Computed values

Calculations on a (111)-oriented slab of Au (approx. thickness 12 Å, Pt instead of the outermost Au) with DFT-PBE yield an avg. NN distance r_NN of 2.860 Å, a distance between the outermost atomic planes of 9.267 Å and a shortest interatomic distance between a substituted site and the remainder of the film of 2.848 Å.

Calculations on monoclinic In2GaAlAs4 (indium gallium aluminum arsenide) (space group Cm) with DFT-PBEsol yield an atomic volume of 25.4 Å³ per atom.

With DFT-PBEsol, we obtain for monoclinic Hf2TiVN4 (hafnium titanium vanadium nitride) (space group P2/m) a density of electronic states g(E) within roughly 0.4 eV on either side of the Fermi level of 0.367 states/eV per atom and a largest local magnetic moment (spin contribution) of 1.224 Bohr magnetons.

Calculations on a (010)-oriented surface of monoclinic Na2CoGaO4 (sodium cobalt gallium oxide) (space group C2/m) (7.3 Å thick film) with DFT-HSE06 (remark: doubtful: the step to a band edge, which was taken from another method's bands, may not hold here) yield an ionization potential of 4.84 eV.

Calculations on a two-dimensional structure of rhombohedral BiSbTe3 (space group R3m) (2L) with PBE+D3(BJ) (remark: doubtful) yield an EA of 4.38 eV.

Calculations on trigonal Cd3S2Se (space group P-3m1) with DFT-r2SCAN yield a formation energy per atom of -0.71 eV atom⁻¹.

Calculations on rocksalt MgS (001) (12.9 Å thick film) with WC yield an ionization potential of 5.50 eV.

Calculations on trigonal Ga5InP3As3 (10-10) (space group P31m) (18.1 Å thick film) with HSE06@PBE yield a calculated min. direct gap of 1.588 eV.

Calculations on Ga6Sb4AsP (space group Cm) with DFT-r2SCAN yield an atomic volume of 26.2 Å³ per atom.

With WC, we obtain for an Ag atom occupying a Pd lattice site in NiAs-type PdTe (1 of 16 replaced) (remark: doubtful: it includes the strain energy of another functional's geometry) a substitutional energy of 0.81 eV.

With DFT-PBE, we obtain for a vanadium atom occupying a Mo lattice site in hexagonal ordered W0.5Mo0.5Se2 (space group P-6m2) (1-in-4 doping, with -1.6% equibiaxial strain parallel to (0001)) (remark: doubtful: the moment doesn't fit the electron count, so bands are partly filled on this k-mesh) a total spin moment per cell of 0.555 Bohr magnetons and a largest local magnetic moment (spin contribution) of 0.295 Bohr magnetons.

With DFT-PBEsol, we obtain for a Si atom occupying an As lattice site (site 2 of 2) in monoclinic InAl5P3As3 (space group Cm) (16.7% Si doping) a calculated largest spacing between adjacent energy levels near the Fermi level of 0.659 eV and a calculated E_gap (HOMO-LUMO) of 0.000 eV.

Calculations on B8 MgTe (10-10) (7.3 Å thick film) with DFT-PBE yield an EA of 4.10 eV.

With PET-OMat-S (machine-learned potential), we obtain for fluorite-type CoSi2 (space group Fm-3m) a VRH shear modulus G of 80.11 GPa, an E_VRH of 209.0 GPa, an elastic tensor component C11 of 254.1 GPa, an elastic tensor component C12 of 139.7 GPa and an elastic tensor component C44 of 100.4 GPa. In the lab, it shows a Young's modulus of 160 GPa, a C11 of 225 GPa (single crystal, 298 K, ultrasonic), a C12 of 138 GPa (single crystal, 298 K, ultrasonic) and a C44 of 84 GPa (single crystal, 298 K, ultrasonic).

Calculations on monoclinic Fe-Co-Ni compound Fe2Co2Ni (001) (space group C2/m) (5.5 Å thick film) with DFT-PBE yield an avg. NN distance r_NN of 2.447 Å, a slab thickness between the outermost nuclei of 4.177 Å and a minimum distance between any two atoms of 2.445 Å.

Calculations on a two-dimensional structure of monoclinic ordered Bi2S1.5Te1.5 (space group C2/m) (2L) with PBE+D3(BJ) yield an EA of 4.97 eV.

Calculations on a (11-20)-oriented surface of hexagonal AlB2 (aluminum boride) (space group P6/mmm) (10.5 Å thick film) with DFT (LDA) yield a density of electronic states g(E) within roughly 0.2 eV on either side of the Fermi level of 0.168 states/eV per atom.

With DFT-r2SCAN, we obtain for trirutile MgSb2O6 (remark: doubtful) a VRH shear modulus G of 107.3 GPa, an E_VRH of 270.2 GPa, an elastic tensor component C12 of 155.5 GPa, a Hill-averaged Poisson ratio of 0.260, a polycrystalline longitudinal sound velocity of 7.428 km/s and an aggregate shear-wave velocity V_S of 4.233 km/s.

Calculations on a neutral As vacancy in hexagonal NaCuAs (sodium copper arsenide) (space group P63/mmc) (supercell of 24 atoms) with DFT-PBE (remark: doubtful) yield a density of electronic states g(E) within roughly 0.4 eV on either side of the Fermi level of 0.418 states/eV per atom.

Calculations on monoclinic Pd-Au-Ag compound Pd2Au3Ag (100) (space group C2/m) (11.6 Å thick film) with DFT-PBEsol (remark: doubtful) yield a density of electronic states g(E) within roughly 0.2 eV on either side of the Fermi level of 0.445 states/eV per atom.

With r²SCAN+D4, we obtain for the (0001) surface of Ag2In3 (space group P-3m1) (11.7 Å film) (remark: doubtful) a density of electronic states g(E) within roughly 0.2 eV on either side of the Fermi level of 0.485 states/eV per atom.

Calculations on spinel TiS2 (001) (9.8 Å thick film) with DFT-PBEsol (remark: doubtful: it includes the strain energy of another functional's geometry) yield a surface energy γ of 0.49 J/m².

With HSEsol, we obtain for a Sb atom occupying a S lattice site in a sheet of Pt3SSe5 (1 of 4 replaced) (remark: doubtful: the k-mesh, or the interpolation on it, may be too coarse) an EA of 5.72 eV.

With DFT-PBEsol, we obtain for a neutral Hf vacancy (site 3 of 4) in a sheet of Ta2Hf6TeSSe14 (24-atom simulation cell, with respect to the elemental phases) (remark: doubtful: it includes the strain energy of another functional's geometry) a defect formation energy of 5.19 eV.

With HSE06@PBE, we obtain for tetragonal ZrHfSrBaO6 (space group I-4) a calculated energy band gap of 5.46 eV.

Calculations on Si substituting for P (next to 1 Al and 3 Ga) in AlInGa4P4As2 (space group Cm) (1 in 12) with DFT-r2SCAN (remark: doubtful: it includes the strain energy of another functional's geometry) yield a substitutional energy of 2.05 eV.

Calculations on a two-dimensional structure of orthorhombic ordered W0.5Mo0.5O3 (space group Pmc21) (number of layers: 1) with DFT-PBE (remark: doubtful) yield an EA of 7.67 eV.

With HSE06@PBE, we obtain for monoclinic CsInTe3 (cesium indium telluride) (space group P21/c) a calculated energy band gap of 1.75 eV.

With DFT (LDA), we obtain for a sheet of Ga2TeSe (space group R3m) (3 layers) (remark: doubtful) an ionization potential of 4.61 eV.

With DFT (LDA), we obtain for tetragonal ordered PbSe0.5S0.5 (space group P4/mmm) (remark: doubtful: it includes the strain energy of another functional's geometry) a mixing enthalpy with respect to Fm-3m PbS and Fm-3m PbSe of 13.22 meV/atom.

With DFT-r2SCAN, we obtain for MgO (space group Fm-3m) an atomic volume of 9.2 Å³ per atom. In the lab, it shows a volume of 9.35 Å³/atom (300 K, diffraction).

With PW91, we obtain for the (010) surface of RbAgHfTe3 (space group P21/m) (12.5 Å film) (remark: doubtful: it includes the strain energy of another functional's geometry) a surface energy γ of 0.23 J/m².